First-principles data

With PBE+D3(BJ), we obtain for the neutral point defect Sn(i) in monoclinic NbSnS4 in P2/m, No. 10 (24-atom cell) a maximum host-atom displacement of 0.578 Å.
With DFT (PBEsol), we obtain for the neutral point defect Va(Hf) in tetragonal Ba3ZrHf2O9 in P4/mmm, No. 123 (30-atom cell) a total spin moment per cell of 3.937 μ_B and a maximum site-projected spin moment of 0.482 μ_B.
With BLYP, we obtain for the neutral point defect Va(Ti) (site 2 of 2) in hexagonal Ti6ZnSn in P-6m2, No. 187 (24-atom cell, from the pure elements) a defect formation enthalpy ΔH_f of 1.53 eV.
Calculations on the (001) surface of Hf2TiN3 in Immm (14.0 Å film) with DFT (PBEsol) yield a specific surface energy of 3.15 J/m2.
Calculations on the (11-20) facet of rhombohedral NaSbSSe in R3m, No. 160 (8.1 Å film) with HSE06@PBE yield an ionization potential of 4.90 eV.
With SevenNet-0 (machine-learned potential), we obtain for monoclinic YTaSe6 in Pm, No. 6 (remark: doubtful: it includes the strain energy of another functional's geometry) a ΔE_f of -0.87 eV atom⁻¹.
Calculations on a slab model of the (001) surface of titanium carbide (TiC) (about 11 Å thick, with Nb for the outermost Ti) with DFT (PBEsol) yield a D(E) averaged from about 0.2 eV below to about 0.2 eV above E_F of 0.229 states/eV per atom.
With PBEsol+D3(BJ), we obtain for a sheet of In2GaS4 in P3m1 (1 layer) (remark: doubtful: it includes the strain energy of another functional's geometry) a ΔE_f of -0.53 eV atom⁻¹.
Calculations on rhombohedral Sr2CaGa3Ge3H3 in R3, No. 146 with SevenNet-0+D3(BJ) (machine-learned potential) yield a G_VRH of 16.07 GPa, an E_VRH of 43.33 GPa, a highest phonon frequency at q = 0 for the cell used in the calculation of 798.4 cm-1, an alloy formation enthalpy from the P3m1 parent compounds CaGaGeH and SrGaGeH of 1.191 meV/atom, a ν_H of 0.348 and a longitudinal sound velocity v_l (polycrystalline) of 3.733 km/s.
With PBE+D3(BJ), we obtain for an isolated sheet of monoclinic WMo2Re2S10 in Cm, No. 8 (2 layers) (remark: doubtful) a conduction band minimum below the vacuum level of 4.51 eV.
With DFT (PBEsol), we obtain for Sc3InGa2N6 in Cm a G_VRH of 112.1 GPa, an E_VRH of 284.7 GPa, a highest phonon frequency at q = 0 for the cell used in the calculation of 656.5 cm-1, a ν_H of 0.270, a longitudinal sound velocity v_l (polycrystalline) of 7.669 km/s and a shear sound speed (polycrystalline) of 4.305 km/s.
Calculations on hexagonal nickel antimonide with DFT (r2SCAN) yield a D(E) averaged from about 0.4 eV below to about 0.4 eV above E_F of 0.485 states/eV per atom.
Calculations on hexagonal lutetium oxide with SevenNet-l3i5 (machine-learned potential) yield a ΔE_f of -3.61 eV atom⁻¹. In the lab, Lu2O3 (C-type, Ia-3) shows a formation enthalpy of -1878 kJ/mol.
With DFT (PBE), we obtain for the (110) facet of rocksalt zinc oxide (10.7 Å film) a nearest-neighbor distance averaged over all atoms of 2.097 Å, an extent of the slab's atomic coordinates along the surface normal of 9.073 Å and a shortest nearest-neighbor distance of 2.051 Å.
Calculations on a sheet of Si3H (with Br for the outermost H) with hybrid DFT (HSE06) yield a conduction band minimum below the vacuum level of 4.22 eV.
With DFT-LDA, we obtain for the (11-20) facet of rhombohedral zinc silicon nitride (ZnSiN2) in R3m, No. 160 (6.2 Å film) an ionization potential of 5.84 eV.
Calculations on the point defect P(C) (next to 6 Hf) in rhombohedral Hf2Ti2C3N in R-3m, No. 166 (16.7% P) with DFT (PBEsol) yield a D(E) averaged from about 0.4 eV below to about 0.4 eV above E_F of 0.281 states/eV per atom.
With DFT (PBEsol), we obtain for the point defect Bi(Ge) in tetragonal GeSi9 in I-4, No. 82 (1 in 4) a ΔE_sub of 1.37 eV.
With DFT (PBEsol), we obtain for monoclinic TiNbGe2Si2 in C2, No. 5 a D(E) averaged from about 0.2 eV below to about 0.2 eV above E_F of 0.292 states/eV per atom.
Calculations on a slab model of the (010) surface of zirconium monosilicide (ZrSi) (about 10 Å thick, with Pt for the outermost Zr) with DFT (PBE) yield a nearest-neighbor distance averaged over all atoms of 2.529 Å, a thickness between the outermost atoms of 7.772 Å and a first-neighbor distance from a substitutional site to the film's host atoms of 2.411 Å.
Calculations on the neutral point defect Va(O) in monoclinic sodium hydroxide (24-atom cell) with DFT (PBE) yield a calculated largest spacing between adjacent energy levels near the Fermi level of 3.570 eV and a calculated ε(lowest unoccupied) − ε(highest occupied) of 3.570 eV.
With DFT (r2SCAN), we obtain for the (100) facet of monoclinic CoNi6 in C2/m, No. 12 (9.9 Å film) (remark: doubtful: it includes the strain energy of another functional's geometry) a specific surface energy of 2.49 J/m2.
Calculations on triclinic HfTiV2O8 in P1, No. 1 with DFT (PBEsol) yield a theoretical density of 5.952 g/cm³, a nearest-neighbor distance averaged over all atoms of 1.866 Å, an a-axis length of 4.614 Å, a cell parameter along the b axis of 5.470 Å, a unit cell dimension c of 5.509 Å and an average nearest-neighbor distance around Ti (CN = 6) of 2.004 Å.
With DFT (PBEsol), we obtain for the (11-20) facet of trigonal Ga3As2Sb in P3m1, No. 156 (4.1 Å film) a specific surface energy of 0.49 J/m2.
Calculations on Mn substituting for Fe in LaFe4P12 in Im-3 (25% Mn) with DFT (PBE) yield a D(E) averaged from about 0.4 eV below to about 0.4 eV above E_F of 0.323 states/eV per atom, a degree of spin polarisation around E_F of -58.57 %, a total spin moment per cell of 1.867 μ_B and a maximum site-projected spin moment of 1.693 μ_B.
Calculations on the (11-20) surface of GaScN2 in R3m (8.3 Å film) with DFT (PBE) yield a conduction band minimum below the vacuum level of 2.65 eV.
With DFT (PBE), we obtain for Mg3ZnF8 in Pmmm an a-axis length of 3.113 Å, a cell parameter along the b axis of 6.673 Å and a unit cell dimension c of 6.687 Å.
With DFT (PBE), we obtain for the (110) facet of rocksalt manganese(II) oxide (6.3 Å film) (remark: not the ground state) a vacuum work function of 3.44 eV.
Calculations on tetragonal silicon disulfide with DFT (PBE) yield an a-axis length of 5.640 Å, a unit cell dimension c of 8.717 Å, a theoretical density of 2.209 g/cm³, a nearest-neighbor distance averaged over all atoms of 2.152 Å and an average nearest-neighbor distance around S (CN = 2) of 2.152 Å. As measured, it has a = 5.42, c = 8.718 Å (X-ray diffraction). As measured, SiS2 (orthorhombic, Ibam) has a density of 2.04 g/cm³.
With HSE06@PBE, we obtain for an isolated sheet of monoclinic WMo2S4Se2 in Cm, No. 8 (2 layers) a calculated smallest valence-to-conduction band gap at the same k-point of 2.123 eV.
With DFT (PBEsol), we obtain for the (010) facet of orthorhombic Li2TaNbO6 in Amm2, No. 38 (6.6 Å film) a calculated bandgap of 3.99 eV.
With rev-vdW-DF2, we obtain for a sheet of HfVSe4 in C2/m (1 layer) a nearest-neighbor distance averaged over all atoms of 2.559 Å, a thickness between the outermost atoms of 3.228 Å, an a-axis length of 3.551 Å and a cell parameter along the b axis of 6.170 Å.